Simulation summary

r2SCAN run on Lu6Ta3N7 (R-3m), no spin finished: ρ = 12.86 g/cm^3, cohesive energy (E_coh) = 6.83 eV per atom, Fermi-level density of states = 0.149 per eV per atom
r2SCAN run on orthorhombic Co₃O₄ (Imma, orthorhombic) finished: maximum on-site magnetic moment = 2.30 μB, J_s = 0.00 T, lowest energy among non-FM spin configurations, referenced to FM = -16 meV per magnetic atom [lab value: Co3O4 (normal spinel, Fd-3m): ordered moment 3.02 μB (for Co)]
PBE run on SrIrF7 (C2/m) finished: computed bandgap = 0.1 eV
PBE run on Ta4W6Al5 (Cmmm) finished: ρ = 13.51 g/cm^3, energy above the convex hull of competing phases = 62 meV/atom, cohesive energy (E_coh) = 6.80 eV per atom, Fermi-level density of states = 0.64 per eV per atom
r2SCAN run on orthorhombic YSeF (Pnma, orthorhombic) finished: total magnetic moment per atom = 0.0 μB/atom
r2SCAN run on tetragonal InRh₂Sm₂ (P4/mbm, tetragonal) finished: atomic volume = 22 Å^3/atom
r2SCAN run on orthorhombic UBaO₃ (Imma, orthorhombic) finished: computed minimum vertical gap between the valence and conduction bands = 0.48 eV
r2SCAN run on hexagonal TiS (P-6m2, hexagonal) finished: formation enthalpy = -1.7 eV per atom [lab value: TiS (P63/mmc): formation enthalpy -65 kcal/mol (298 K)]